{"compound": "orthorhombic SnPbHf2O6", "space_group": "Amm2, no. 38", "system": "+2% biaxial strain in the (010) plane", "method": "GGA-PBE", "calculated E_gap [eV]": 2.36}
{"compound": "tetragonal LiLaRu2O6", "space_group": "P4/mmm, no. 123", "method": "GGA-PBE", "average DOS within approximately ±0.2 eV of the Fermi level [states/eV per atom]": 0.695, "max. atomic spin moment ms [Bohr magnetons]": 0.371}
{"compound": "ordered Cd0.75Zn0.25I2", "system": "ultrathin sheet", "method": "AM05", "calculated E_gap [eV]": 2.45}
{"compound": "trigonal RhCo", "space_group": "P-3m1, no. 164", "method": "PET-OMat-S (machine-learned potential)", "volume [Å³/atom]": 12.7}
{"compound": "tetragonal NbAl", "space_group": "P4/mmm, no. 123", "method": "PET-OMat-S (machine-learned potential)", "E_form [eV/atom]": -0.29}
{"compound": "tetragonal MgRuSn4", "space_group": "I4/mcm, no. 140", "system": "+2.4% biaxial strain in the (001) plane", "method": "GGA-PBE", "remark": "doubtful", "average DOS within approximately ±0.4 eV of the Fermi level [states/eV per atom]": 0.294, "elastic strain energy [meV atom⁻¹]": 11.92}
{"compound": "TaW2CuAl7", "space_group": "Cm", "method": "r²SCAN+rVV10", "remark": "doubtful: it includes the strain energy of another functional's geometry", "E_form [eV/atom]": -0.16}
{"compound": "L10 iron palladium", "space_group": "P4/mmm, no. 123", "system": "at 5 GPa", "method": "GGA-PBEsol", "total magnetic moment per atom [μB/atom]": 1.60, "experimental value": "FePd (alloy, Fm-3m) at ambient pressure: saturation moment per atom 1.685 μB (magnetic induction)"}